Computed values

Hf2TaNbN4 (space group P-6m2) / DFT-PBEsol / ΔHf: -1.60 eV atom⁻¹
zincblende aluminium phosphide, -1% biaxial strain parallel to (110) / DFT-PBEsol / E_strain: 2.253 meV atom⁻¹ / average in-plane stress (tensile positive): -1.749 GPa
WZrN2 (space group #164) / DFT (r2SCAN) / ΔHf: -0.86 eV atom⁻¹
TaKS3 (space group #161) / PBE0@PBE / computed smallest direct gap: 2.163 eV
zincblende cobalt mononitride, -3.6% [111] uniaxial strain, lateral dimensions fixed / DFT (LDA) / DOS within ~0.2 eV of EF: 0.664 states/eV per atom / average vF: 5.201 10⁵ m/s / E_strain: 16.19 meV atom⁻¹ / uniaxial normal stress (compression negative): -15.20 GPa
Hf3SrBa2O9 (space group #65) / DFT (r2SCAN) / computed smallest direct gap: 4.390 eV
CdPbTe2 (space group #166), -1.2% strain applied along the [0001] axis / DFT (LDA) / DOS within ~0.2 eV of EF: 0.150 states/eV per atom / average vF: 5.168 10⁵ m/s / E_strain: 0.563 meV atom⁻¹ / uniaxial normal stress (compression negative): -0.514 GPa
InSc2YN4 (space group #119) / PET-OMAD-S+D3(BJ) (machine-learned potential) / VRH shear modulus G: 125.9 GPa / isotropic Young's modulus in the Voigt–Reuss–Hill (VRH) scheme: 308.4 GPa / elastic stiffness c11: 354.2 GPa / elastic stiffness c12: 94.83 GPa / elastic stiffness c13: 105.5 GPa / elastic stiffness c33: 361.0 GPa
periclase (magnesia) / DFT (r2SCAN) / atomic volume: 9.2 Å3/atom [expt.: volume = 9.35 Å³/atom (300 K, diffraction)]
magnesium metatitanate (space group #160) / DFT (r2SCAN) / orientationally averaged effective hole mass (harmonic average): 1.458 m_0
β-copper(II) pyroarsenate / PBE+U / largest atomic spin magnetic moment: 0.742 Bohr magnetons
Fe (space group Fm-3m) / DFT-PBE (remark: doubtful) / DOS within ~0.2 eV of EF: 1.733 states/eV per atom / average vF: 3.572 10⁵ m/s / VRH shear modulus G: 172.4 GPa / isotropic Young's modulus in the Voigt–Reuss–Hill (VRH) scheme: 430.8 GPa / elastic stiffness c11: 424.9 GPa / elastic stiffness c12: 216.8 GPa [expt.: Fe (Im-3m): shear modulus = 82 GPa (polycrystal, electrolytic), Young's modulus = 210 GPa (welded)]